tetragonal Y2ZrP3 (I4/mmm, No. 139), (001) plane strained biaxially by -1%; r2SCAN+SOC; volume: 20.8 Å³ per atom
monoclinic ZnHgO2 (C2/c, No. 15); optPBE-vdW; volume: 14.1 Å³ per atom
L12 CrPd3 (Pm-3m), -1% uniaxial strain along [001]; DFT (PBEsol); volume: 14.2 Å³ per atom
rhombohedral MgZrO3 (magnesium zirconate) (R32, No. 155); DFT (PBEsol); volume: 12.4 Å³ per atom
K2LiI2Br (Immm); r2SCAN meta-GGA; volume: 36.7 Å³ per atom
Sb2GaN2As (P3m1); HSEsol; volume: 18.2 Å³ per atom
TeSe3O12 (P2); r2SCAN meta-GGA; volume: 11.0 Å³ per atom
rhombohedral Cs2RbMg3H9 (R-3m, No. 166); SG4; volume: 15.6 Å³ per atom
hexagonal YIrAl (P-62m, No. 189); WC; volume: 18.8 Å³ per atom
tetragonal BaPtSi3 (I4mm, No. 107); DFT (PBEsol); volume: 19.2 Å³ per atom
orthorhombic MgZn2Ge3 (Cmmm, No. 65); DFT (PBEsol); volume: 17.2 Å³ per atom
CdI2-type silicon disulfide (P-3m1, No. 164), uniaxial [11-20] strain of -1%; PBEsol+D3(BJ); volume: 16.8 Å³ per atom [experiment: unstrained SiS2 (I-42d): volume 21.34 Å³/atom (diffraction)]
rock-salt ScN (Fm-3m), +4.5% uniaxial strain along [111]; DFT-LDA; volume: 11.2 Å³ per atom [experiment: unstrained ScN (Fm-3m): volume 11.39 Å³/atom (diffraction)]
Sn3Si7 (Imm2); r2SCAN meta-GGA; volume: 24.1 Å³ per atom
MgCd2Ti3Ru3Ir3 (Imm2); DFT (PBEsol); volume: 14.8 Å³ per atom
chalcopyrite copper gallium disulfide, (001) plane strained biaxially by +0.75%; MS-PBEl; volume: 19.1 Å³ per atom [experiment: unstrained CuGaS2 (I-42d): volume 18.75 Å³/atom (diffraction)]
orthorhombic PtNiGeSi (Pmm2, No. 25); SOGGA; volume: 13.5 Å³ per atom
cubic NaRa2O6Br (Fm-3m, No. 225), (001) plane strained biaxially by -0.5%; r2SCAN meta-GGA; volume: 14.5 Å³ per atom
orthorhombic WMoSiGe3 (Amm2, No. 38); DFT (PBEsol); volume: 14.5 Å³ per atom
orthorhombic BiGaAlAs3 (C222_1, No. 20); r2SCAN meta-GGA; volume: 26.8 Å³ per atom
InGa4AsSb4 (R3m); HSE06 hybrid DFT; volume: 28.9 Å³ per atom
HfNbCr4 (F-43m), +1.5% biaxial strain in the (110) plane; DFT (PBEsol); volume: 14.1 Å³ per atom
hexagonal CsZnAs (P6_3/mmc, No. 194); PET-OMat-S (machine-learned potential); volume: 32.1 Å³ per atom
tetragonal SrCa2NAs (P4/mmm, No. 123); HSE06 hybrid DFT; volume: 23.1 Å³ per atom
tetragonal MgAg2GeSe4 (I-4, No. 82), uniaxial [100] strain of -0.8%; DFT (PBEsol); volume: 25.2 Å³ per atom
Ga5N2As2Sb (R3m); HISS; volume: 18.6 Å³ per atom
tetragonal Mg3BN3 (magnesium boron nitride) (P4/mmm, No. 123); DFT-LDA; volume: 10.3 Å³ per atom [experiment: Mg3BN3 (P63/mmc): volume 12.46 Å³/atom (diffraction)]
cubic Be5Pd (F-43m, No. 216); r2SCAN meta-GGA; volume: 8.9 Å³ per atom
beta-Sn (I41/amd); r2SCAN+rVV10; volume: 27.1 Å³ per atom [experiment: volume 27.06 Å³/atom (298 K, diffraction)]
rhombohedral LiInO2 (lithium indium oxide) (R-3m, No. 166); MACE-MPA-0+D3(BJ) (machine-learned potential); volume: 10.9 Å³ per atom
NiAs-type aluminium phosphide (P6_3/mmc, No. 194), at 4 gigapascals; MACE-MPA-0 (machine-learned potential); volume: 15.6 Å³ per atom
RbKTl2Au4Te4 (C2/m); PET-MAD-S 1.6 (machine-learned potential); volume: 31.4 Å³ per atom